Calculated properties

wurtzite SiGe (space group P63mc), biaxially strained by -2.4% in the (0001) plane / LDA+SOC (remark: doubtful: the gap is so narrow that the bands may be crossed or inverted) / calculated band-gap energy 0.12 eV [experiment: Si0.5Ge0.5 (alloy, amorphous): optical gap 1.43 eV (film, hydrogenated a-Si,Ge:H, about 50 at.% Ge, magnetron sputtered, Tauc plot)]
PtYSb (space group F-43m) / HSE06@PBE / calculated band-gap energy 0.75 eV [experiment: band gap 0.16 eV (high-temperature resistivity)]
InAl2As3 (space group I-4m2), on the lattice of InAl2Sb3 / LDA / calculated band-gap energy 0.00 eV
3C-SiC (space group F-43m) / GW (G₀W₀@PBE) / calculated band-gap energy 2.22 eV [experiment: band gap 2.3 eV (β, sphalerite, 298 K)]
zinc-blende BN, uniaxial strain ε = +1.2% along [110] / HSE03 / calculated band-gap energy 5.37 eV [experiment: unstrained BN (cubic (zincblende), F-43m): band gap 6.0 eV (indirect)]
LiC (space group Immm), under an applied pressure of 8 GPa / r²SCAN / calculated band-gap energy 3.41 eV
rock-salt SrTe (space group Fm-3m) / HSE06+D3(BJ) / calculated band-gap energy 2.40 eV [experiment: smallest direct gap 3.6 eV (optical spectroscopy)]
rock-salt SrSe, under an applied pressure of 8 GPa / PBEsol0 / calculated band-gap energy 3.56 eV [experiment: SrSe (NaCl type, Fm-3m) at ambient pressure: optical gap 3.73 eV (300 K, absorption edge)]
ScAlN2 (space group P4/nmm) / PBEsol / calculated band-gap energy 0.15 eV
cubic SrF2, under an applied pressure of 5 GPa / GW (G₀W₀@PBE) / calculated band-gap energy 10.55 eV
AlGaO3 (space group R3m), (0001) plane strained biaxially by +1%, remaining dimensions unchanged / PBE+D3(BJ) / calculated band-gap energy 1.86 eV [experiment: AlGaO3 (alloy, R-3c): band gap 6.45 eV (film, XPS energy-loss onset)]
K7NaS4 (space group P-43m) / LDA / calculated band-gap energy 2.26 eV
La3K2CsS6 (space group C2/m) / B3LYP / calculated band-gap energy 3.97 eV
Ba4Se3S (space group Pm-3m) / PBE+D3(BJ) / calculated band-gap energy 2.01 eV
In3ScN4 (space group P3m1) / MS2 / calculated band-gap energy 0.54 eV
TlBiTeSe (space group C2/m) / LAK / calculated band-gap energy 0.68 eV
wurtzite AlN, biaxially strained by +3% in the (0001) plane / HSE06@PBE / calculated band-gap energy 4.88 eV [experiment: unstrained AlN (wurtzite, P63mc): band gap 6.2 eV (298 K)]
LiKTe (space group P4/nmm), under an applied pressure of 1 GPa / r2SCANh / calculated band-gap energy 3.92 eV
Li8Te3S (space group Pm-3m) / LDA / calculated band-gap energy 2.26 eV
zinc-blende BP / SCAN / calculated band-gap energy 1.51 eV [experiment: band gap 2.0 eV (zinc blende)]
rhombohedral LaAlO3 (space group R-3c) / PBEsol / calculated band-gap energy 3.95 eV [experiment: band gap 5.6 eV (single crystal, optical measurement)]
AlScP2 (space group P3m1) / LDA / calculated band-gap energy 1.51 eV
LiK3F4 (space group Pm-3m) / r²SCAN / calculated band-gap energy 6.47 eV
Ba2SeO (space group P4/mmm) / SCAN / calculated band-gap energy 1.75 eV
rock-salt CaSe (space group Fm-3m), +1.2% biaxial strain in the (001) plane / PBEsol / calculated band-gap energy 1.91 eV [experiment: unstrained CaSe (NaCl type, Fm-3m): band gap 3.85 eV (single crystal, 2 K, indirect, X conduction band to Gamma valence band)]
L12 Pt3In (space group Pm-3m), -1% biaxial strain in the (001) plane / PBE / calculated band-gap energy 0.00 eV [experiment: unstrained Pt3In (Cu3Au type, Pm-3m): band gap 0 eV (a metal, no gap)]
antifluorite Li2Se / HSE06+D3(BJ) / calculated band-gap energy 3.83 eV
Zn2TeS (space group P-4m2) / WC / calculated band-gap energy 0.99 eV [experiment: ZnS0.5Te0.5 (alloy): band gap 2.36 eV]
TcSi (space group P213) / PBEsol / calculated band-gap energy 0.00 eV
MoP (space group P-6m2), uniaxial strain ε = -0.8% along [0001] / PBEsol / calculated band-gap energy 0.00 eV [experiment: unstrained MoP (P-6m2): band gap 0 eV (a metal, no gap)]
YKTe2 (space group R-3m) / LAK / calculated band-gap energy 1.83 eV
rutile SnO2, biaxially strained by +0.75% in the (001) plane / HSE06@PBE / calculated band-gap energy 2.67 eV [experiment: SnO2 (P42/mnm): band gap 3.5 eV (n-type electrode)]